First-principles data

r²SCAN predicts that CuGeSiP3 (P1) (Cm order with 71% unlike pairs) has a density of states within about 0.4 eV of the Fermi level of 0.081 states/eV per atom. GGA-PBEsol gives Ni2Rh5Fe (I4/mmm, tetragonal) a density of states within about 0.2 eV of the Fermi level of 1.572 states/eV per atom, a spin polarisation near the Fermi level of 10.69 % and a largest spin moment on one atom of 2.709 μB. AM05 predicts that InKCs2Cl4 (Cm, monoclinic) (remark: doubtful: it includes the strain energy of another functional's geometry) has an energy of formation of -1.63 eV/atom. r²SCAN gives CoFe7 (I4/mmm, tetragonal) a volume of 11.6 Å³/atom. LDA predicts that β-MoGe2 (I4/mmm) has an energy of formation of -0.17 eV/atom. AM05 gives InAl3PAs3 (P3m1) a volume of 23.8 Å³/atom. AM05 predicts that AgRu4MoNb2 (P4/mmm, tetragonal) (under biaxial strain of -3% in the (001) plane) has a density of states within about 0.2 eV of the Fermi level of 0.896 states/eV per atom and a mean in-plane stress, positive in tension of -1.638 GPa. evGW0@r²SCAN predicts that wolframite-type MoNiO4 (ε_biax = -3% in the (001) plane, all other strains zero) has a calculated band gap of 2.83 eV. When unstrained MoNiO4 (P2/c) is measured, the band gap is 1.7 eV (polycrystal, 295 K, optical reflectance edge).